Simulation summary

compound	space group	case	functional	remark	highest Γ-point phonon frequency [cm-1]	measured
Lu3SbO3	C2/m	-	SevenNet-l3i5 (machine-learned potential)	without LO-TO splitting	488	-
GaRh2U2	No. 127	-	PET-OMat-S (machine-learned potential)	without LO-TO splitting	168	-
InLu3O6	No. 148	-	SevenNet-0 (machine-learned potential)	without LO-TO splitting	600	-
B1 KBr	-	ε_[111] = -3%, uniaxial	DFT (PBEsol)	without LO-TO splitting	116	KBr (Fm-3m): highest zone-centre phonon 115 cm⁻¹ (film, far-infrared transmission)
Cd4Au	No. 87	-	DFT (PBEsol)	without LO-TO splitting	131	-
AuV8	No. 139	-	MACE-MPA-0 (machine-learned potential)	without LO-TO splitting	254	-
HfTi2Zn3	P4/mmm	-	DFT (PBEsol)	without LO-TO splitting	248	-
Rh6Pt	C2/m	-	PET-OMat-S (machine-learned potential)	without LO-TO splitting	205	-
Sr2Zn2GeSn	P-6m2	-	DFT (r2SCAN)	without LO-TO splitting	215	-
CoCuV6	No. 200	-	SevenNet-l3i5 (machine-learned potential)	without LO-TO splitting	266	-
ZnAg2GeSe2Te2	No. 1	-	PET-MAD-S 1.6 (machine-learned potential)	without LO-TO splitting	267	-
In4Nb2Ca	No. 139	-	DFT (PBEsol)	without LO-TO splitting	212	-
Ni5VAs	No. 123	-	PET-OMat-S (machine-learned potential)	without LO-TO splitting	292	-
HfSnMnN	Cmcm	-	rVV10	without LO-TO splitting	510	-
alpha-NbO2	I41/a	-1% biaxial strain in the (001) plane	DFT (r2SCAN)	without LO-TO splitting	786	-
Li2CdSiTe4	No. 121	-	vdW-DF-cx	without LO-TO splitting	374	-